Computed values

Compound	Symmetry	System	Theory	Remark	Result	measured
cubic InB3N4	P-43m	(001) in-plane biaxial strain of -0.75%	PBEsol on HSE06 bands + SOC	-	electron mobility at 300 K (mean over directions) 101.0 cm²/(V s); electron mobility at 300 K (in the strained plane, on average) 75.92 cm²/(V s); electron mobility at 300 K (normal to the strained plane) 151.0 cm²/(V s)	-
cubic tantalum metal	Im-3m	(001) in-plane biaxial strain of -0.5%	PBEsol	-	volume 17.6 Å³/atom	unstrained Ta (Im-3m): volume = 18.06 Å³/atom (diffraction)
fcc copper	-	-	r²SCAN	-	phonon-limited resistivity at 300 K 1.7 μΩ cm	resistivity = 1.67 μΩ cm (fcc, 293 K)
Y4Se3S	Pm-3m	-	LDA	-	formation energy -1.99 eV/atom	-
cubic CuAg2Sn	Fm-3m	-	PET-MAD-S 1.6 (machine-learned potential)	-	volume 17.5 Å³/atom	-
zinc-blende ZnS	F-43m	-1% [111] uniaxial strain	PET-MAD-S 1.6 (machine-learned potential)	-	energy relative to the unstrained cell 0.740 meV/atom; uniaxial stress, positive in tension -1.191 GPa	-
antifluorite magnesium stannide	-	(001) in-plane biaxial strain of +2%	PET-OMat-S (machine-learned potential)	-	lowest optical phonon at the zone centre (negative if imaginary) 167.2 cm⁻¹	-
Nb2CAs MAX phase	P63/mmc	-	PBEsol	-	density 8.070 g/cm³; mean distance to the nearest neighbour 2.323 Å; lattice constant a 3.302 Å; lattice constant c 11.89 Å; mean distance from the As site to its 6 nearest neighbours 2.656 Å	density = 8.05 g/cm³, a = 3.31, c = 11.9 Å (MAX phase)
trigonal AlIrAgCu	P3m1	-	PET-MAD-S 1.6 (machine-learned potential)	without LO-TO splitting	highest zone-center phonon frequency 388 cm-1	-
rock-salt lanthanum monosulfide	Fm-3m	0.5 GPa	PBEsol	-	phonon-limited resistivity at 300 K 14.1 μΩ cm	LaS (NaCl type, Fm-3m) at ambient pressure: resistivity = 30 μΩ cm
tetragonal Ti2NbCN2	I4mm	-	PBE	doubtful: it includes the strain energy of another functional's geometry	formation energy -1.21 eV/atom	-
rock-salt quicklime	Fm-3m	-	PBE	-	volume 14.1 Å³/atom	volume = 13.94 Å³/atom (298 K, diffraction)